First-principles data

Q: What does DFT-PBEsol give for Ga6SbPS4 (C2/m)?
A: The density of states within about 0.4 eV of the Fermi level is 0.277 states/eV per atom.

Task: estimate the DFT-PBEsol result for Ti2SiGe (C2/m) ((010) biaxial strain, ε = -1.2%).
Answer: lattice constant a 4.312 Å, lattice constant b 3.682 Å, lattice constant c 7.432 Å, density 5.549 g/cm³, mean distance to the nearest neighbour 2.592 Å and shortest distance from Ge to its first shell of neighbours 2.663 Å

Q: What does DFT-r2SCAN give for β′-AgZn (Pm-3m) (sheared by +1.5% between the [001] and [110] axes)?
A: The mean distance to the nearest neighbour is 2.702 Å, the shortest distance from Zn to its first shell of neighbours is 2.702 Å and the longest distance from Zn to its first shell of neighbours is 2.740 Å.

Q: What does DFT-PBE give for Pt2Pd4Ge2Si (Pm)?
A: The density of states within about 0.2 eV of the Fermi level is 0.217 states/eV per atom.

Q: What does GFN1-xTB (tight binding) give for CoPtNi6Si8 (Pm) (remark: doubtful: it relaxed to a cell whose proportions differ from the given one's by over 8%)?
A: The volume is 14 Å³ per atom.

Q: What does PET-MAD-S 1.6 (machine-learned potential) give for W2BSi (P-6m2)?
A: The formation energy is -0.1 eV per atom.

Q: What does WC give for β-MoB?
A: The density of states within about 0.2 eV of the Fermi level is 0.447 states/eV per atom and the mean Fermi velocity is 5.808 10⁵ m/s.

Q: What does BLYP give for In2S3 (R-3c) ((0001)-plane biaxial strain: +2.4%, cell clamped out of plane) (remark: without LO-TO splitting)?
A: The highest zone-center phonon frequency is 271 cm⁻¹.
As measured, unstrained In2S3 (tetragonal defect spinel, I41/amd) has a highest zone-centre phonon of 367 cm⁻¹ (Raman scattering).

Task: estimate the DFT-PBEsol result for wurtzite InP.
Answer: elastic constant C33 130.7 GPa, elastic constant C44 26.44 GPa, Poisson's ratio (Hill average) 0.293, Vickers hardness (empirical estimate) 4.822 GPa, longitudinal speed of sound in a polycrystal 4.785 km/s and transverse speed of sound in a polycrystal 2.588 km/s
In the lab, InP (F-43m) shows a microindentation hardness of 4.1 GPa and a longitudinal speed of sound of 5.13 km/s. In the lab, InP (zincblende, F-43m) shows a Poisson's ratio of 0.369 (single crystal, 300 K, stress and transverse strain within {111} plane, from measured elastic constants, ultrasonic wave velocities) and a transverse speed of sound of 3.1 km/s (300 K).

Q: What does DFT-PBEsol give for CSi2N4 (P2_1/m) (ε_[010] = +1%, uniaxial)?
A: The lowest optical phonon at the zone centre (negative if imaginary) is -176.6 cm⁻¹.

Task: estimate the PET-MAD-S 1.6 (machine-learned potential) result for BaZrO2Se (P4/mmm) (under 5 GPa).
Answer: lowest optical phonon at the zone centre (negative if imaginary) -109.9 cm⁻¹

Task: estimate the MACE-MPA-0 (machine-learned potential) result for Rh3Si2 (P-3m1) (remark: without LO-TO splitting).
Answer: highest zone-center phonon frequency 339 cm⁻¹

Task: estimate the RPBE result for Ga3BAs4 (P-43m).
Answer: shear modulus (Hill average) 48.12 GPa, Young's modulus (Hill average) 116.5 GPa, elastic constant C11 115.1 GPa, elastic constant C12 42.84 GPa and elastic constant C44 58.30 GPa

Task: estimate the DFT-PBEsol result for BiAlO3 (I4/mcm).
Answer: volume 11 Å³ per atom

Q: What does DFT-PBE give for Heusler LiNi2Sn ((110) biaxial strain, ε = -2%)?
A: The volume is 13 Å³ per atom.
In the lab, unstrained LiNi2Sn (Fm-3m) shows a volume of 13.25 Å³/atom (diffraction).

Q: What does DFT-PBE give for a 2D sheet of As4Se3S3 (+2% uniaxial strain along the shortest lattice vector, other dimensions fixed) (remark: doubtful)?
A: The electron affinity is 3.7 eV.

Task: estimate the DFT-PBEsol result for MgZn3O4 (Cm) (-0.5% uniaxial strain along [001]).
Answer: theoretical smallest direct gap 1.239 eV
Experiment gives MgZn3O4 (alloy, P63mc) a band gap of 3.83 eV (film, optical absorption).

Q: What does DFT-PBEsol give for BaPbZr2O6 (Pmm2) (+1.5% biaxial strain in the (100) plane)?
A: The mean electron effective mass is 0.67 electron masses.

Q: What does DFT-PBE give for SrMnIn2 (I4/mmm) (remark: not the ground state)?
A: The volume is 28 Å³ per atom.

Q: What does WC give for MnFe7 (Cmmm)?
A: The theoretical band gap is 0.0 eV.

Task: estimate the DFT-PBEsol result for Co8Si3Ge (Pm) (ε_[010] = -2%, uniaxial).
Answer: longest distance from Ge to its first shell of neighbours 2.563 Å and mean transverse strain 0.681 %

Q: What does DFT (LDA) give for CdCuO2 (P3m1) (+2.4% uniaxial strain along [0001]) (remark: doubtful)?
A: The energy relative to the unstrained cell is 2.772 meV/atom and the uniaxial stress, positive in tension is 3.031 GPa.

Task: estimate the DFT-HSE06 result for SnSi2O6 (C2) (same cell size and shape as GeSi2O6).
Answer: theoretical smallest direct gap 5.350 eV

Q: What does PBE0@PBE give for a sheet of AuHO2 (+1.5% uniaxial strain along a shortest lattice vector)?
A: The theoretical smallest direct gap is 4.070 eV.